Calculated properties

Ti3Ir2NiSi3 (space group P-62m) by optPBE-vdW -> mean atomic volume 14.2 Å^3/atom
BaTiWO6 (space group P312) by DFT (r2SCAN) -> mean atomic volume 14.8 Å^3/atom
AgAsSe (space group Pnma) by SOGGA -> mean atomic volume 24.5 Å^3/atom
Co4AgRuAl4 (space group P2/m) by DFT (r2SCAN) (remark: doubtful) -> mean atomic volume 13.3 Å^3/atom
BaPdSn2 (space group R-3m) by DFT (PBEsol) -> mean atomic volume 27.7 Å^3/atom
Zr2TaRu6In3 (space group Cmmm) by r2SCAN+SOC -> mean atomic volume 16.6 Å^3/atom
Ag2Ni3Sn2 (space group R-3m) by DFT (r2SCAN) -> mean atomic volume 15.7 Å^3/atom
Ce2PdZnO6 (space group R-3) by DFT (PBEsol) -> mean atomic volume 12.1 Å^3/atom
MgAlGaSnAs4 (space group I-4), at a pressure of 3 GPa by DFT (r2SCAN) -> mean atomic volume 24.0 Å^3/atom
CaGeN (space group P4/nmm) by DFT (r2SCAN) -> mean atomic volume 15.9 Å^3/atom
ZnY2F8 (space group C2/m) by B3LYP -> mean atomic volume 13.7 Å^3/atom
RhCu2Ga (space group P4/mmm) by DFT (PBEsol) -> mean atomic volume 12.5 Å^3/atom
anatase-type TaNO, under biaxial strain of +1.5% in the (001) plane by DFT (r2SCAN) -> mean atomic volume 13.2 Å^3/atom; vs lab value: unstrained TaNO (P21/c): volume 10.76 Å³/atom (diffraction)
Ga2BAs3 (space group I-4m2) by PET-MAD-S 1.6+D3(BJ) (machine-learned potential) -> mean atomic volume 19.2 Å^3/atom
CaPtN (space group P42/mmc), under biaxial strain of +1.5% in the (110) plane by r2SCAN+SOC -> mean atomic volume 17.0 Å^3/atom
Ta2VN3 (space group P-62c) by DFT (PBEsol) -> mean atomic volume 10.5 Å^3/atom
BaLaZn2Si2 (space group P-3m1) by SevenNet-l3i5 (machine-learned potential) -> mean atomic volume 24.7 Å^3/atom
NaBa2CsCl6 (space group R3) by PET-MAD-S 1.6+D3(BJ) (machine-learned potential) -> mean atomic volume 35.8 Å^3/atom
AgBiOSe (space group P4/nmm) by MACE-MPA-0+D3(BJ) (machine-learned potential) -> mean atomic volume 18.7 Å^3/atom
HfCo2Si2 (space group I4/mmm) by DFT (r2SCAN) -> mean atomic volume 13.1 Å^3/atom
YAgS2 (space group P-421m) by DFT (r2SCAN) -> mean atomic volume 21.9 Å^3/atom
BaSc2O2 (space group I4/mmm) by LAK -> mean atomic volume 25.5 Å^3/atom
Cs2AgSb (space group Cmcm) by hybrid DFT (HSE06) -> mean atomic volume 43.2 Å^3/atom
beta-PbO, under biaxial strain of +0.5% in the (100) plane by DFT-LDA -> mean atomic volume 18.3 Å^3/atom; vs lab value: unstrained PbO (Pbcm): volume 19.22 Å³/atom (diffraction)